Simulation summary

formula & space group & case & lab value & theory & remark & result \\
\hline
rhombohedral W$_2$MoN$_3$ & R3 & -0.8% biaxial strain in the (0001) plane & - & PBE & - & density of electronic states g(E) within roughly 0.4 eV on either side of the Fermi level 0.648 states/eV per atom \\
alpha-TiNBr & - & - & - & MACE-MPA-0+D3(BJ) (machine-learned potential) & - & minimum optical phonon frequency ω$_{min}$ at the Γ point (imaginary modes negative) 70.81 cm-1 \\
Ru & Im-3m & - & Ru (P63/mmc): volume 13.57 Å³/atom (diffraction) & r2SCAN & - & mean atomic volume 13.9 Å³/atom \\
tetragonal SiGe$_3$ & P$\bar{4}$m2 & -3% biaxial strain in the (001) plane, other dimensions held & - & PBEsol & - & elastic strain energy 23.50 meV/atom; mean in-plane stress (negative in compression) -6.105 GPa \\
tetragonal Li$_2$MnCoP$_2$ & P$\bar{4}$m2 & -0.5% biaxial strain in the (001) plane & - & PBEsol & - & density of electronic states g(E) within roughly 0.2 eV on either side of the Fermi level 0.549 states/eV per atom; elastic strain energy 0.465 meV/atom; mean in-plane stress (negative in compression) -1.030 GPa \\
orthorhombic Sc$_4$HfZrO$_{10}$ & Amm2 & -1.5% biaxial strain in the (001) plane & - & PBEsol & doubtful: the differences between the cells may be largely numerical noise or rounding & hole effective mass (harmonic mean over directions) 1.605 m0 \\
α-quartz SiO$_2$ & - & - & - & revTPSS & - & relative energy E$_{rel}$ (reference: C2221 structure) 7.39 meV/atom \\
monoclinic Hf$_3$TiS$_8$ & P2/m & -0.75% biaxial strain in the (001) plane & - & PBE+D3(BJ) & - & calculated band gap 0.33 eV \\
rhombohedral BiAlSe$_3$ & R3c & - & - & PBE0 & - & calculated band gap 2.18 eV \\
Pb2ZrTiO6 & P4mm & +1% biaxial strain in the (001) plane, other dimensions held & - & LDA & - & calculated band gap 1.60 eV \\
monoclinic CoCuAl & Pm & at 2.5 GPa & - & PBE & - & net magnetization 0.18 μ_B/atom \\
rhombohedral LiBiSe$_2$ & R$\bar{3}$m & - & - & r2SCAN & - & mean atomic volume 24.2 Å³/atom \\
monoclinic Bi$_2$IBr & Cm & - & BiBr0.5I0.5 (alloy, C2/m): band gap 0.1 eV (77 K, laser ARPES on cleaved) & PBE+D3 & - & calculated band gap 0.41 eV \\
orthorhombic W$_2$MoVS$_8$ & Pmm2 & +2% uniaxial strain along [001], other dimensions held & - & PBE+D3(BJ) & - & calculated band gap 0.00 eV \\
Tl2ClI & Amm2 & -3% uniaxial strain along [100] & - & GLLB-SC & - & conduction-band effective mass 0.39 m0 \\
WO3 & Pm-3m & +1% biaxial strain in the (001) plane & unstrained WO3 (P21/c): smallest direct gap 3.5 eV (direct optical gap, photoelectrochemical) & GW (G0W0 from PBE) & - & calculated direct gap E$_g$,dir 2.132 eV \\